DFT results

DFT-HSE06 gives a Rb dopant on a Sr site (6-fold site) in Sr3SiO5 (space group P4/ncc, #130) (1 in 12) (remark: doubtful) a total spin moment per cell of 1 μ_B. HISS predicts that the FrNa2SbS4(100) surface (space group I-42m, #121) (7.3 Å film) has a calculated smallest direct gap of 3.888 eV. DFT-HSE06 predicts that a (001) film of ScAs (about 14 Å thick, with Y for the outermost Sc) has a calculated band gap of 0.00 eV. TPSS gives the GeS2(010) surface (space group Fdd2, #43) (15.0 Å film) an ionisation energy of 6.29 eV. DFT-r2SCAN gives the (010) surface of AgGaO2 (space group Pna21) (3.5 Å film) a calculated band gap of 1.75 eV. As measured, bulk AgGaO2 (β, cristobalite structure, Pna21) has a band gap of 2.18 eV. DFT-r2SCAN predicts that the Ag4Al5(100) surface (space group P-1, #2) (8.1 Å film) has a calculated band gap of 0.00 eV. DFT-PBEsol predicts that C substituting for S (site 1 of 3) in AgCd2GaS4 (space group Pmn21) (1 in 16) has a total spin moment per cell of 1.926 μ_B and a maximum local spin moment of 0.637 μ_B. DFT-HSE06 predicts that RbAuS2 (space group P4/mbm) has an a of 7.876 Å, a c-axis lattice parameter of 3.539 Å, a crystal density of 5.243 g/cm³, a mean NN distance of 2.649 Å and a separation of the closest pair of atoms of 2.358 Å. DFT-r2SCAN predicts that the UAsS(100) surface (space group P4/nmm, #129) (3.8 Å film) has a magnetic moment per atom of 0.48 μB per atom. r²SCAN+SOC predicts that a neutral Rh antisite on the Ta site (next to 2 Rh and 12 Ta) in Ta5Rh (space group Cmmm, #65) (36-atom cell) has a D(E) averaged from about 0.4 eV below to about 0.4 eV above EF of 0.759 states/eV per atom. BEEF-vdW gives the (101) surface of Mg3PtAu2 (space group P4/mmm) (6.0 Å film) a calculated band gap of 0.00 eV. SOGGA gives the (001) surface of Zr8Bi (space group I4/mmm) (6.3 Å film) a D(E) averaged from about 0.2 eV below to about 0.2 eV above EF of 1.356 states/eV per atom. TASK gives a sheet of CdSnSCl2 (space group Cmcm) (1 layer) an ionisation energy of 6.49 eV. DFT-PBEsol gives the Mg4Rh2PtAu(10-10) surface (space group R-3m, #166) (3.8 Å film) an E_surf of 1.66 J m⁻². MACE-MPA-0 (machine-learned potential) predicts that Zr3Ti3CoSeS (space group P-6, #174) has an E_form of -0.77 eV/atom. v2-sregTM gives a neutral Mg vacancy (site 1 of 3) in Mg9In4 (space group I4/m, #87) (39-atom cell) a D(E) averaged from about 0.4 eV below to about 0.4 eV above EF of 0.402 states/eV per atom. DFT-PBEsol gives PtGe2 (space group P21/c, #14) a V/N of 18.1 A^3/atom. Experimentally, PtGe2 (Pnnm) has a volume of 17.39 Å³/atom (diffraction). DFT-PBEsol predicts that Sr3Pd2Ge4 (space group C2/m) has an elastic-constant Debye temperature TD of 253.5 K. DFT-PBEsol predicts that the (100) surface of Ta3V2C5 (space group C2/m) (17.7 Å film) has an E_surf of 3.56 J m⁻². AM05 gives a neutral vanadium vacancy in TaV2Mn3 (space group P4/mmm, #123) (24-atom cell) a D(E) averaged from about 0.4 eV below to about 0.4 eV above EF of 0.740 states/eV per atom, a DOS spin polarization near EF of -25.12 %, a total spin moment per cell of 4.284 μ_B and a maximum local spin moment of 1.006 μ_B. r²SCAN+rVV10 predicts that the Co2NiGa3(110) surface (space group P4/mmm, #123) (7.9 Å film) has a work function of 4.80 eV. vdW-DF3-opt1 predicts that a Ge dopant on a Ga site in ScIrGa (space group Pnma, #62) (1 in 8) (remark: doubtful: it includes the strain energy of another functional's geometry) has a ΔE_sub of -0.11 eV. DFT-HSE06 predicts that a neutral Te vacancy (site 2 of 2) in Pb3SSeTe (space group P3m1) (36-atom cell) has a calculated largest spacing between adjacent energy levels near the Fermi level of 0.745 eV and a calculated energy gap between occupied and unoccupied states of 0.745 eV. SOGGA gives CaAuAl (space group P-62m) a V/N of 20.7 A^3/atom.